First-principles data

According to GFN1-xTB (tight binding), SnSi5 [P3m1, #156] has a polycrystalline shear modulus in the Voigt-Reuss-Hill approximation of 36.20 GPa, a Hill-averaged Young's modulus of 93.74 GPa, an elastic stiffness coefficient c11 of 126.9 GPa, an elastic stiffness coefficient c12 of 50.33 GPa, an elastic stiffness coefficient c13 of 44.65 GPa and an elastic stiffness coefficient c33 of 152.7 GPa.
According to GFN1-xTB (tight binding), Ga5AlAs6 [Cm, #8] (remark: without LO-TO splitting) has a highest optical phonon frequency at Γ of 325 cm-1.
At the LDA level, Ga4TeSe2S [P3m1, #156] (-3.6% biaxial (0001) strain at constant perpendicular cell length) shows an energy difference ΔE with respect to the unstrained lattice of 27.03 meV atom⁻¹ and an average in-plane stress (tensile positive) of -5.468 GPa.
According to HSE06@PBE, W3MoO12 [I4mm] (at 6 GPa) has a calculated lowest direct bandgap of 2.028 eV.
At the GGA-PBEsol level, β-tridymite SiO2 [P63/mmc] (+1.6% uniaxial strain along [0001]) shows a length of lattice vector a of 5.237 Å, a c lattice constant of 8.720 Å, a crystallographic density Dx of 1.927 g/cc, a nearest-neighbor distance averaged over all atoms of 1.613 Å, a shortest O nearest-neighbour distance of 1.612 Å and a maximum first-shell bond length around oxygen of 1.621 Å. In experiments on unstrained SiO2 (high tridymite, P63/mmc), a = 5.03, c = 8.22 Å (above 200 C) and the density is 2.2 g/cm³ (high-temperature form).
According to GGA-PBEsol, PtSn4 [P4/nbm, #125] has a crystallographic density Dx of 9.487 g/cc, a nearest-neighbor distance averaged over all atoms of 2.798 Å, a length of lattice vector a of 6.470 Å, a c lattice constant of 5.603 Å and a ⟨d⟩ from the Sn site to its 13 NNs of 3.296 Å.
At the GGA-PBE level, Zr3CN [R3c, #161] ((10-10)-plane biaxial strain: -1%) shows a c lattice constant of 15.79 Å, a crystallographic density Dx of 6.716 g/cc, a nearest-neighbor distance averaged over all atoms of 2.269 Å, a shortest C nearest-neighbour distance of 2.282 Å, a maximum first-shell bond length around carbon of 2.340 Å and a strain along the (10-10) plane normal of 0.832 %.
At the GGA-PBE level, Pt10PbSnSi2 [Pmmm, #47] (+3.6% shear, axes [100] and [010]) shows a DOS within ~0.4 eV of EF of 0.222 states/eV per atom.
According to GGA-PBEsol, In2GaAs3 [I-4m2, #119] has a V/N of 26.3 Å^3/atom.
According to GFN1-xTB (tight binding), Bi5SbTe6 [P3m1, #156] ((0001)-plane biaxial strain: -0.75%) has an energy difference ΔE with respect to the unstrained lattice of 0.608 meV atom⁻¹ and an average in-plane stress (tensile positive) of -0.444 GPa.
According to GGA-PBEsol, La2Au2GeIn [P3m1, #156] (under uniaxial strain of +3% in the [1-100] direction) has a DOS within ~0.2 eV of EF of 0.697 states/eV per atom, an energy difference ΔE with respect to the unstrained lattice of 3.365 meV atom⁻¹ and a uniaxial tensile stress (negative in compression) of 1.561 GPa.
At the GGA-PBE level, ZrWN2 [R-3m, #166] shows a V/N of 11.0 Å^3/atom.
According to LDA, Li2O [Fm-3m] has a V/N of 7.6 Å^3/atom. Experimentally, Li2O (Fm-3m) has a volume of 8.23 Å³/atom (diffraction).
At the PET-OMat-S (machine-learned potential) level, Li6CoBi2 [P-62m, #189] shows an incompressibility of 25 GPa.
At the GGA-PBEsol level, ScFeBC [P4mm, #99] shows a crystallographic density Dx of 4.848 g/cc, a nearest-neighbor distance averaged over all atoms of 1.835 Å, a length of lattice vector a of 3.352 Å, a c lattice constant of 7.538 Å and a ⟨d⟩ from the Fe site to its 4 NNs of 2.062 Å.
At the GGA-PBE level, In2Ga2AlP5 [Cm, #8] shows a calculated lowest direct bandgap of 1.478 eV.
At the GGA-PBE level, Co3Pt3Al2 [Fmmm, #69] (collinear AFM, moments changing sign from one (001) plane to the next) shows a DOS within ~0.4 eV of EF of 1.089 states/eV per atom and a maximum atom-resolved spin moment of 1.200 μB.
According to GGA-PBEsol, ZrTiS4 [P-4m2, #115] has a calculated lowest direct bandgap of 0.278 eV.
According to HSE06@PBE, In2AlP3 [P3m1] has a calculated bandgap energy of 2.01 eV.
According to GGA-PBEsol, WMoO6 [Amm2, #38] (at 6 GPa) (remark: doubtful) has a hole effective mass mh* harmonically averaged over directions of 1.565 m_e.
According to LDA, B2 YRh [Pm-3m] has a V/N of 18.8 Å^3/atom. Experimentally, it has a volume of 19.77 Å³/atom (diffraction).
According to B3LYP, rutile TiO2 [P42/mnm] (-0.75% biaxial strain in the (001) plane) has a calculated lowest direct bandgap of 3.647 eV. Experiment gives unstrained TiO2 (rutile, P42/mnm) a smallest direct gap of 3.2 eV.
According to MACE-MPA-0 (machine-learned potential), ScHfCu2 [P4/mmm, #123] (under uniaxial strain of -0.5% in the [100] direction) has a lowest optical phonon frequency at Γ (imaginary shown as negative) of 94.58 cm-1.
According to r²SCAN, cubic niobium mononitride (at 7.5 GPa) has a V/N of 10.8 Å^3/atom. Measurements on NbN (Fm-3m) at ambient pressure find a volume of 10.50 Å³/atom (diffraction).
According to GGA-PBE, Bi2SbS3 [P-3m1, #164] (at 0.5 GPa) has a calculated bandgap energy of 0.00 eV.
According to optB88-vdW, W3TaS5Se3 [P3m1, #156] (remark: doubtful: it includes the strain energy of another functional's geometry) has an E_form of -0.88 eV per atom.
At the GGA-PBEsol level, Cd3S2Te [P-3m1] (remark: doubtful: it includes the strain energy of another functional's geometry) shows an E_form of -0.40 eV per atom.
At the optB88-vdW level, GeSi13 [R3m] (+2% biaxial strain in the (0001) plane, other dimensions held) shows a calculated lowest direct bandgap of 1.049 eV.
At the HSE level, Pb4SSe3 [Imm2, #44] shows a calculated bandgap energy of 1.56 eV.
According to GFN1-xTB (tight binding), an ultrathin sheet of WMoSe4 (+0.8% uniaxial strain along the shortest lattice vector) (remark: without LO-TO splitting) has a highest optical phonon frequency at Γ of 307 cm-1.
According to PET-OMat-S (machine-learned potential), FeNi5 [P-3m1, #164] has a V/N of 10.9 Å^3/atom.
At the SevenNet-l3i5 (machine-learned potential) level, PdCoGaAl [P4mm, #99] shows a polycrystalline shear modulus in the Voigt-Reuss-Hill approximation of 36.49 GPa, a Hill-averaged Young's modulus of 102.6 GPa, an elastic stiffness coefficient c11 of 223.4 GPa, an elastic stiffness coefficient c12 of 151.2 GPa, an elastic stiffness coefficient c13 of 166.8 GPa and an elastic stiffness coefficient c33 of 212.8 GPa.